Calculated properties

With SevenNet-l3i5 (machine-learned potential), we obtain for delta-AuSn (uniaxially strained by +3% along [1-100], zero transverse strain) (remark: without LO-TO splitting) a highest phonon wavenumber at q = 0 (without LO–TO splitting) of 104 cm^-1.
With r2SCAN-L, we obtain for In3BN2P2 [P-4m2] a density of electronic states g(E) within roughly 0.2 eV on either side of the Fermi level of 0.107 states/eV per atom.
Calculations on Mg2In2Br5Cl [I4/mmm] with PBEsol yield a mean high-frequency relative permittivity of 4.644, a static refractive index n(0) averaged over directions of 2.155 and a refractive index difference ne − no of 0.017.
Calculations on Mg4NbS5 [I4/m] with PBEsol yield an E_f of -1.2 eV/atom.
Calculations on MgSc2InN [P4/mmm] with N12 yield a volume of 17 Å³/atom.
With MS-B86bl, we obtain for AuNi₃ [Pm-3m] an E_f of 0.1 eV/atom.
With MS-PBEl, we obtain for AuMnO₂ [C2/m] (lattice parameters set to AgMnO₂ values) (remark: doubtful: the gap is so narrow that the bands may be crossed or inverted) a theoretical energy band gap of 0.1 eV.
With r2SCAN+D3(BJ)-ATM, we obtain for CaZn3W4O16 [P2] an average electron effective mass of 2.15 m₀.
When unstrained TaCo3 (Pm-3m) is measured, the volume is 12.36 Å³/atom (diffraction). With EAM (force field), we obtain for L12 TaCo3 [Pm-3m] (+2.4% biaxial strain in the (111) plane) a volume of 13 Å³/atom.
Experimentally, AlB2Mn2 (Cmmm) has an ordered moment of 0.71 μB (for Mn, 1.6 K, neutron powder diffraction). Calculations on AlB₂Mn₂ MAB phase with PBEsol yield a density of electronic states g(E) within roughly 0.4 eV on either side of the Fermi level of 0.593 states/eV per atom, a spin polarization ratio near the Fermi energy of 13.98 % and a maximum spin magnetic moment on a single atom of 0.348 Bohr magnetons.
With PBEsol, we obtain for AuCa₂CuP₂ [P-6m2] a volume of 19 Å³/atom.
With HSE06, we obtain for As₃B₂GaInSb [Cm] an E_f of 0.0 eV/atom.